Calculated properties

compound; space group; system; theory; remark; result; lab value
Cd1 O4 U1; Cmmm; under uniaxial strain of +1.6% in the [001] direction; PBEsol; -; calculated smallest direct gap 2.056 eV; -
Li5HF4; R-3m; +1.5% biaxial strain in the (0001) plane; HSE06; -; "calculated smallest direct gap 7.023 eV; hole effective mass (harmonic mean over directions) 1.462 m_e; ΔE vs. the undeformed cell 1.378 meV per atom; mean in-plane stress (negative in compression) 2.327 GPa"; -
B2 P1 Sb1; I-42d; -; GLLB-SC; -; calculated smallest direct gap 1.428 eV; -
Cd1 N2 Ti1; I4_1/amd; -; mBEEF; -; calculated smallest direct gap 1.111 eV; -
Cs1 La1 S1 Te1; R3m; -; PBEsol; -; calculated smallest direct gap 1.946 eV; -
Ag4 S1 Se3 Te4 Y4; Pm; -; DD-PBE0; -; calculated smallest direct gap 2.272 eV; -
C10H4F2O2S; Pnma; -; DD-PBE0; -; calculated smallest direct gap 6.298 eV; -
C6H4S4; P2_1/c; at a pressure of 1.5 GPa; HSE06+D3(BJ); -; "calculated smallest direct gap 1.973 eV; hole effective mass (harmonic mean over directions) 1.700 m_e"; -
Al2 As1 B3 P4; R3m; -3% isotropic strain within the (0001) plane; HSE06; -; calculated smallest direct gap 2.036 eV; -
Rh2O3(II)-type In2O3; -; -; r2SCAN; -; calculated smallest direct gap 1.551 eV; In2O3 (Ia-3): optical gap = 3.7 eV (roughly, the onset of strong absorption, above a weak onset, at an unstated temperature)
O6 Pb1 Sr1 Ti2; P4/mmm; -; HSE06; -; calculated smallest direct gap 3.398 eV; -
CP2OSe2; P212121; -; MS1; -; calculated smallest direct gap 0.958 eV; -
Hg2 Se7 Zn5; R3m; -; HSE06; -; calculated smallest direct gap 1.053 eV; -
C18H4Cl4As4S4; P-1; at a pressure of 2 GPa; LDA; -; calculated smallest direct gap 0.823 eV; -
β-SnSe; -; at a pressure of 2 GPa; HISS; -; calculated smallest direct gap 0.748 eV; SnSe (orthorhombic layered Pmcn, Pnma) at ambient pressure: smallest direct gap = 1.05 eV (300 K, polarised white-light reflection/transmission)
BaSnO3; R-3; at 10 GPa; HSE06; -; calculated smallest direct gap 5.238 eV; BaSnO3 (cubic perovskite, Pm-3m) at ambient pressure: smallest direct gap = 3.57 eV (single crystal, 300 K, STEM-EELS)
ZrS3; Cmcm; at 4.5 GPa; rMS-RPBEl; -; calculated smallest direct gap 0.976 eV; ZrS3 (ZrSe3 type, P21/m) at ambient pressure: smallest direct gap = 2.57 eV (single crystal, E perpendicular to b, optical absorption)
Ag1 S3 Sn1 Tl1; Cmcm; -0.8% isotropic strain within the (001) plane; PBEsol; doubtful: the gap is so narrow that the bands may be crossed or inverted; calculated smallest direct gap 0.117 eV; -
C6H14F2N2O10Sn2; P-1; at a pressure of 2 GPa; sX-LDA; -; "calculated smallest direct gap 3.495 eV; hole effective mass (harmonic mean over directions) 2.183 m_e"; -
Ba1 Cs1 I3; Cmcm; -; r2SCAN; -; calculated smallest direct gap 4.324 eV; -
CAl4F6O; R3m; -; LDA; -; calculated smallest direct gap 2.437 eV; -
2H-InAgO2; P6_3/mmc; -; r2SCAN-L; -; calculated smallest direct gap 1.215 eV; InAgO2 (3-layer polytype, R-3m): smallest direct gap = 3.0 eV (powder, diffuse reflectance)
Ga3Al2P2Sb3; I-4m2; +4.5% shear strain between [110] and [001]; B1WC; -; calculated smallest direct gap 0.889 eV; -
ordered Mg0.5Cd0.5Cl; P6_3/mmc; -; HSE06; -; calculated smallest direct gap 1.052 eV; -